DFT results

Calculations on HfBeBi (#129) with r2SCAN+rVV10 (remark: the magnetic order is undecided) yield a net magnetic moment of 0.11 μB/atom.
With r2SCAN, we obtain for Tl3Mo10O30 (C2/m) a density of 5.44 g/cm³, an energy above competing phases of 13 meV/atom, a cohesive energy of 5.44 eV/atom and a states at Fermi level of 0.10 per eV per atom.
Calculations on the (111) Cu₇Ag surface (#225) with the study of adsorption in HSE06 (starting from r2SCAN's structures) (remark: on one of two sides that nearly tie) yield an adsorption energy of S by HSE06 of -1.142 eV.
With r2SCAN, we obtain for Ba₂₄RhMo₇O₄₈ (#2) a density of 6.22 g/cm³, an energy above competing phases of -1 meV/atom and a cohesive energy of 5.61 eV/atom.
Calculations on CsSmO2 (P63/mmc) with HSE06 (remark: 4f levels left out) yield a theoretical least direct gap of 4.36 eV and a theoretical band gap with spin-orbit coupling of 4.22 eV.
Calculations on Sr11LaFe6Mo6O36 (P1) with r2SCAN+U yield a density of 5.78 g/cm³ and an energy above competing phases of 5 meV/atom.
Calculations on Cs₂TiS₃ (#63) with r2SCAN yield an energy of the cheapest swap of two unlike atoms of 5.00 eV.
Calculations on NdPd₃Si₂ (#12) with r2SCAN yield a bulk modulus of 141 GPa.
With r2SCAN, we obtain for LBO (LiB₃O₅) a volume of 8.9 Å³/atom. Experiment gives LiB3O5 (Pna21) a volume of 8.97 Å³/atom (248 K, diffraction).
With r2SCAN, we obtain for the (101) ScNbP surface (#62) a surface energy of 1.75 J/m2.
With r2SCAN, we obtain for BaGa₂SiS₆ (#1) a formation energy of -1.23 eV/atom.
Calculations on V3Mn4Al (Im-3m) with r2SCAN yield a density of 6.14 g/cm³, an energy above competing phases of -11 meV/atom, a cohesive energy of 4.12 eV/atom and a states at Fermi level of 0.35 per eV per atom.
With r2SCAN, we obtain for HfPtZn₂ (#225) a volume of 15.3 Å³/atom.
With r2SCAN, we obtain for Ag16Mg7CdO32 (I-4) a net magnetic moment of 0.00 μB/atom.
Calculations on the (101) Ga₄Sb₂S₉ surface (#11) with r2SCAN+rVV10 yield an ionization energy of 5.22 eV.
Calculations on the (210) TiCoSi surface (#62) with r2SCAN (remark: on (210), with the saddle 0.43 eV below the gas) yield a barrier to splitting gaseous NH3 in r2SCAN of 0.00 eV.
With RPBE, we obtain for the (11-20) surface of CuPt-ordered GaAlAs2 (R3m) (remark: on (11−20), C next to Al, H to As) an energy of CH4's fragments side by side in RPBE of 0.89 eV.
With r2SCAN, we obtain for H at an interstitial site in alpha-Ta₅Si₃ a binding energy of one added H atom of 0.09 eV, a volume that one added H atom takes up of 1.6 Å³ and a change of the cell's net moment with one H atom added of 0.00 μB.
Calculations on the (110) antiperovskite La₃InO surface with r2SCAN+rVV10 yield a surface energy of 1.29 J/m2.
Calculations on HfSe (#187) with r2SCAN yield a volume of 19.3 Å³/atom.
With r2SCAN+U, we obtain for Mg₉V₁₀O₂₄ (#2) a formation energy of -2.68 eV/atom.
Calculations on a neutral Y-site vacancy in YZrCo₆ (#160) with r2SCAN yield a change of the net moment by a vacancy of 2.41 μB.
With r2SCAN+rVV10, we obtain for LiZn2GaSe4 (I-42m) a bulk modulus of 54 GPa.
Calculations on chalcopyrite LiAlTe₂ with G0W0 with the Wannier-Mott model (from r2SCAN) (remark: with the binding by the Wannier-Mott model) yield a theoretical optical gap by G0W0 and the Bethe-Salpeter equation of 3.65 eV and an energy of the lowest direct exciton by G0W0 and the Bethe-Salpeter equation of 3.65 eV.
With r2SCAN, we obtain for ZrAs (#109) a formation energy of -1.20 eV/atom.
With r2SCAN, we obtain for Y₆Co₂Ga (#71) (remark: the magnetic order is undecided) a largest atomic moment of 1.16 μB, a magnetisation of 0.00 T, a size of the spin polarisation at Fermi level of 0.00 % and a lead of parallel spins over the best other order of -2 meV per magnetic atom.
With r2SCAN, we obtain for Zr₂Ti₂Co₂Ga₅ (#10) a formation energy of -0.46 eV/atom.
Calculations on Ti(CO3)2 (P21/c) with HSE06 yield a theoretical band gap of 3.55 eV.
Calculations on Cu₂SiS₃ (#36) with r2SCAN+rVV10 yield a volume of 17.2 Å³/atom.
With r2SCAN, we obtain for Ca₄ZnO₅ (#166) a volume of 12.8 Å³/atom.
Calculations on ScAl7Ti8N16 (P-1) with r2SCAN yield a theoretical band gap of 0.00 eV.
Calculations on a neutral O-site vacancy in CoTa₂O₆ (#136) (O-rich) with r2SCAN yield a formation energy of 6.11 eV.